| Crystal | Symmetry | Case | Functional | Remark | Result | experiment |
|---|---|---|---|---|---|---|
| arsenic selenide (As2Se3) | C2/m | - | LDA | - | average volume per atom 22.2 Å3/atom | volume 23.13 Å³/atom (diffraction) |
| WNb(010) surface | Cmmm | 11.4 Å film | LDA | doubtful: it includes the strain energy of another functional's geometry | surface formation energy 3.07 J m⁻² | - |
| Nb2TaSi6 | C222 | - | PET-OMat-S (machine-learned potential) | - | average volume per atom 14.8 Å3/atom | - |
| iron phosphorus trisulfide (FePS3) | - | neutral P antisite on the Fe site in a sheet, 30-atom cell | GGA-PBEsol | - | net spin magnetisation per cell 1 μ_B; maximum site-projected spin moment 0.080 μ_B | - |
| Mo2As2O(0001) surface | R-3m | 6.3 Å film | GGA-PBE | - | E_vac − EF 4.50 eV | - |
| MoZrTe8 | P422 | neutral missing Mo atom, 40-atom cell, from the pure elements | GGA-PBE | - | formation enthalpy 1.87 eV | - |
| InGaAlAs3 | Imm2 | (100) surface, 8.2 Å film | GGA-PBEsol | - | electron affinity (EA) 4.11 eV | - |
| ordered ZnS0.5Se0.5(11-20) surface | R3m | 7.8 Å film | RPBE | - | calculated bandgap energy 2.36 eV | - |
| PbSnBa4O8 | Cmmm | - | r²SCAN | doubtful: the cell and its end members may not have kept one structure | energy relative to the composition-weighted average of Ba2PbO4 and Ba2SnO4 in their I4/mmm forms 0.886 meV/atom | - |
| vacancy-ordered double perovskite cesium tin(IV) chloride | - | - | GGA-PBE | - | polycrystalline longitudinal sound velocity 2.107 km s⁻¹; polycrystalline shear wave velocity 1.166 km s⁻¹; Debye temperature ΘD from the average sound velocity 118.8 K | - |
| Li2TaNbO6 | R-3 | - | HSE | - | calculated largest gap near EF 4.185 eV; calculated E_gap (HOMO-LUMO) 4.185 eV | - |
| Zn2STe | R3m | - | GGA-PBEsol | - | lattice parameter a 4.047 angstrom; c 19.86 angstrom; density 5.137 g/cc; nearest-neighbor distance averaged over all atoms 2.400 angstrom; shortest interatomic distance d_min 2.309 angstrom | - |
| Zn2MgO3 | I-4m2 | Al on the Mg site, under -2.4% of biaxial strain in the (001) plane, 1 in 5 | GGA-PBEsol | - | lattice parameter a 3.160 angstrom; c 13.98 angstrom; average nearest-neighbor distance at the 4-coordinate dopant site 1.791 angstrom; volume change per atom -0.117 % | - |
| stannic oxide (SnO2) | - | P on the O site in a sheet, 12.5% P | r²SCAN | - | net spin magnetisation per cell 1 μ_B; maximum site-projected spin moment 0.321 μ_B | - |
| Al | I4/mmm | - | LDA | - | bulk modulus K 83 GPa | Al (Fm-3m): bulk modulus 70 GPa (approximate) |
| Ga2Au(111) surface | Fm-3m | 7.2 Å film | PBE+D3(BJ) | doubtful: it includes the strain energy of another functional's geometry | surface formation energy 0.96 J m⁻² | - |
| In5As4Sb | I-4m2 | (100) surface, 4.4 Å film | PBE+D3 | - | ionization potential 4.74 eV | - |
| Zr4Nd3LaO14 | R-3m | - | MACE-MPA-0 (machine-learned potential) | - | average volume per atom 14.4 Å3/atom | - |
| ZnCdMg2O4 | P4/mmm | neutral missing O atom (next to 4 Mg and 2 Zn), 32-atom cell, from the pure elements | GGA-PBE | - | formation enthalpy 5.04 eV | - |
| ScGaAl2N4 | P3m1 | Zn substituting for Al (site 1 of 2), 1 in 8 | GGA-PBEsol | - | lattice parameter a 3.235 angstrom; c 10.30 angstrom; average nearest-neighbor distance at the 4-coordinate dopant site 2.025 angstrom; volume change per atom 0.607 % | - |
| chalcopyrite SnMgP2 | - | - | SevenNet-0+D3(BJ) (machine-learned potential) | - | average volume per atom 24.6 Å3/atom | - |
| gold (Au) | - | slab model of the (110) surface, about 9 Å thick, with Ag for the outermost Au | GGA-PBE | - | E_vac − EF 4.23 eV | - |
| Si3GeSn2(100) surface | Imm2 | 4.1 Å film, hydrogen-capped | revPBE | - | calculated lowest direct band-gap energy E_dir 1.467 eV | - |
| tetragonal WSi2 | I4/mmm | neutral B interstitial, 27-atom cell, W-rich | GGA-PBEsol | - | formation enthalpy 3.35 eV | - |
| SrZn2Si2 | Imm2 | - | MACE-MPA-0 (machine-learned potential) | - | frequency of the lowest Γ-point optical mode (negative values denote imaginary frequencies) 68.84 cm-1 | - |
| BiAlV(0001) surface | P3112 | 12.1 Å film | vdW-DF-cx | doubtful | density of states within about 0.2 eV of the Fermi energy 0.697 states/eV per atom; spin polarisation near the Fermi level -14.45 %; maximum site-projected spin moment 1.755 μ_B | - |
| Al3Ni2Co(10-10) surface | P-3m1 | 17.5 Å film | GGA-PBEsol | - | nearest-neighbor distance averaged over all atoms 2.420 angstrom; height difference between the highest and lowest nuclei in the film 16.22 angstrom; shortest interatomic distance d_min 2.305 angstrom | - |
| ordered In0.5Ga0.5P | P3m1 | - | GGA-PBEsol | - | ΔHf -0.26 eV atom⁻¹ | - |
| ordered TiS1.5Se0.5 | Cm | two-dimensional (2D) nanosheet, 1 layer | PBE+D3(BJ) | - | ΔHf -1.11 eV atom⁻¹ | - |
| indium monoselenide (InSe) | Pnnm | (010) face, 16.6 Å film | r²SCAN | doubtful: it includes the strain energy of another functional's geometry | surface formation energy 0.68 J m⁻² | - |
| ordered Cd0.5Zn0.5Te(11-20) surface | P3m1 | 13.3 Å film | LDA | doubtful: it includes the strain energy of another functional's geometry | surface formation energy 0.33 J m⁻² | - |
| SnZrSe4 | P2/m | two-dimensional (2D) nanosheet, 1 layer | LDA | - | E_vac − EF 6.05 eV | - |